Simulation summary

Calculations on Mg2Zr5ScRu4 (I4/mmm) with PET-MAD-S 1.6 (machine-learned potential) yield an incompressibility of 93 GPa.
With r2SCAN, we obtain for O6PbSnTi2 (I4mm) an incompressibility of 76 GPa.
With PBEsol, we obtain for LaZn3Si (Fmm2) an incompressibility of 89 GPa.
Calculations on CoNiSi2Ti2 (Pmc21) with PET-OMat-S (machine-learned potential) yield an incompressibility of 169 GPa.
With PBEsol, we obtain for CoFeNi (Pnma) an incompressibility of 219 GPa. Measurements on CoFeNi (alloy, Fm-3m) find a bulk modulus of 177 GPa (from single-crystal sound velocities).
Calculations on Ga2Se3TeZn (C2) with PET-OMat-S (machine-learned potential) yield an incompressibility of 35 GPa.
Calculations on Ni4RuSi10 (R-3m) with PET-OMat-S (machine-learned potential) yield an incompressibility of 151 GPa.
Calculations on Rh3TiZr2 (Immm) with PET-OMat-S (machine-learned potential) yield an incompressibility of 165 GPa.